Tl2PdCl4 (P4/mmm): calculated and measured properties

Lattice constant a: calculated: DFT (PBE) 7.247 Å | measured: 7.163 Å (diffraction)
Lattice constant c: calculated: DFT (PBE) 4.309 Å | measured: 4.282 Å (diffraction)
Highest zone-center phonon (calculated without LO-TO splitting): calculated: MACE-MPA-0 (machine-learned potential) 303.7 cm⁻¹; r2SCAN+rVV10 317 cm⁻¹; DFT (r2SCAN) 314 cm⁻¹; DFT (PBE) 307.4 cm⁻¹; DFT (PBEsol) 329.3 cm⁻¹ | measured: 325.5 cm⁻¹ (powder, far-infrared absorption)
Volume: calculated: r2SCAN+rVV10 29.62 Å³/atom; MACE-MPA-0 (machine-learned potential) 33.57 Å³/atom; DFT (r2SCAN) 30.93 Å³/atom; DFT (PBE) 32.33 Å³/atom; DFT (PBEsol) 29.41 Å³/atom | measured: 31.39 Å³/atom (diffraction)